Computed values

According to r2SCAN+U, AgVTeO6 (Cc) has a crystal density of 5.02 g/cm3 and an energy above the lowest-energy combination of other phases of 27 meV per atom.
According to r²SCAN, Gd2Po2O7 (Fd-3m) has a G of 70 GPa and a Young's modulus of 182 GPa.
According to r2SCAN+rVV10, ordered CdSb0.25P0.75 (Pc) has a V/N of 23.1 Å³ per atom.
According to r2SCAN+rVV10, CoAsTe (P213) has a total magnetic moment per atom of 0.00 μB/atom.
At the r2SCAN+rVV10 level, ordered HgSe0.75S0.25 (Pmn21) shows a total magnetic moment per atom of 0.00 μB/atom.
According to r²SCAN, Nb3Tc4Ga2 (I4/mmm) has an energy above the lowest-energy combination of other phases of 1 meV per atom, a cohesive energy of the solid of 5.93 eV per atom and a total density of states (TDOS) at E_F of 0.44 per eV per atom.
According to HSE, LiSiBS4 (I-4) has a calculated electronic band gap of 4.06 eV.
According to Boltzmann equation in PET-OMat, on a structure that the potential relaxed and DFT didn't, Mg3NiO4 (P4/mmm) (temperature: 300, grain: 20) has a mean LTC at room temperature (phonon Boltzmann equation, machine-learned force field) of 24.99 W m-1 K-1, a BTE-calculated κ_latt in the direction of easiest heat flow at room temperature (ML interatomic potential) of 26.00 W m-1 K-1, a smallest principal value of the MLIP-based BTE lattice thermal conductivity tensor at room temperature of 22.96 W m-1 K-1, a κ_ph anisotropy ratio (max/min, 300 K, MLFF + BTE) of 1.13, a direction-averaged LTC in the isotopically pure limit at room temperature (MLP-based phonon BTE) of 26.26 W m-1 K-1 and a mode-averaged relative phonon linewidth ⟨Γ/ω⟩ (MLFF + BTE, 300 K) of 1.17 %.
According to HSE, AlIrTeO6 (P42nm) has a calculated electronic band gap of 1.98 eV.
At the Boltzmann equation in r2SCAN, with Mo's mass set to 183.8 level, yttrium molybdate (C2/c) (temperature: 300, mass of: Mo, mass: 183.8) shows a κ_l,avg (300 K, BTE, r2SCAN, mass of one element modified) of 1.15 W m-1 K-1, a lattice thermal conductivity along the most conductive direction at room temperature (BTE, r2SCAN, atomic mass of one element changed) of 1.22 W m-1 K-1, a κ_lat along the lowest-conductivity axis (T = 300 K, BTE, r²SCAN, mass of one atomic species changed) of 1.05 W m-1 K-1, a ratio of maximum to minimum directional lattice thermal conductivity at room temperature from the Boltzmann transport equation with r2SCAN and an altered atomic mass for one element of 1.17, a mean phonon thermal conductivity of the isotopically pure crystal at room temperature from the Boltzmann transport equation in r2SCAN, with the mass of one element altered of 1.16 W m-1 K-1 and a mean relative phonon linewidth at room temperature (BTE, r2SCAN, one element's mass changed) of 4.69 %.
At the r2SCAN+rVV10 level, Al2GeSe (I-42d) shows a total magnetic moment per atom of 0.00 μB/atom.
At the r2SCAN, of the electrons alone, at long wavelengths level, Rb2PdAs2 (Cmcm) shows a double refraction of 0.617 and an optical index n of 2.623.
At the r²SCAN level, ordered Mg0.5Zn0.5O (P4/nmm) shows a V/N of 9.5 Å³ per atom.
At the r2SCAN+rVV10 level, PbSeO3 (R3m) shows a V/N of 16.4 Å³ per atom. In experiments on PbSeO3 (P21/m), the volume is 16.00 Å³/atom (diffraction).
According to r²SCAN, Sc2HfN3 (Immm) has a crystal density of 7.53 g/cm3, an energy above the lowest-energy combination of other phases of -3 meV per atom, a cohesive energy of the solid of 6.96 eV per atom and a total density of states (TDOS) at E_F of 0.18 per eV per atom.
According to r2SCAN+rVV10, the (001) Ag2NOF7 surface (P21) has a γ_surf of 0.28 J m-2.
At the r²SCAN level, the (0001) BaNi9P5 surface (P63/mmc) (without spin polarization) shows an E_vac − E_F of 3.38 eV.
According to r²SCAN, RbAu5 (P6/mmm) has an electrical resistivity at 300 K of 13.7 μΩ·cm.
According to r2SCAN+rVV10, WMoTe2S2 (Pmc21) has a total magnetic moment per atom of 0.00 μB/atom.
At the r2SCAN+U level, LaCr3O6 (Cmcm) shows a crystal density of 5.11 g/cm3.
According to r2SCAN+rVV10, PSe (P21/c) has a V/N of 26.4 Å³ per atom.
At the r²SCAN level, TiAl4C4 (P-3m1) shows an incompressibility of 188 GPa.
According to r2SCAN+rVV10, KMgBr3 (Pnma) has a crystal density of 3.57 g/cm3, an energy above the lowest-energy combination of other phases of 26 meV per atom and a cohesive energy of the solid of 3.25 eV per atom.
At the r2SCAN+rVV10 level, Hg2AuAlTe4 (I-42m) shows a G of 16 GPa and a Young's modulus of 43 GPa.